elpasolite dipotassium sodium hexafluoroaluminate, biaxially strained by -2% in the (111) plane; r2SCAN; mean atomic volume 12.9 Å3/atom; vs expt.: unstrained K2NaAlF6 (Fm-3m): volume 13.36 Å³/atom (diffraction)
monoclinic PtSnS$_{4}$ (P2/m), biaxially strained by +0.5% in the (100) plane; PBE+D3(BJ); distance from platinum to the furthest atom in its first coordination sphere 2.409 Å; lattice strain perpendicular to the (100) planes -0.764 %
rhombohedral FeBiLaScO$_{6}$ (R3), under biaxial strain of +2.4% in the (0001) plane, other dimensions fixed; PBEsol; total magnetic moment per atom 0.50 μ_B/atom
zinc-blende indium phosphide (F$\bar{4}$3m); PBE; theoretical band-gap energy 0.44 eV; vs expt.: band gap 1.34 eV (298 K)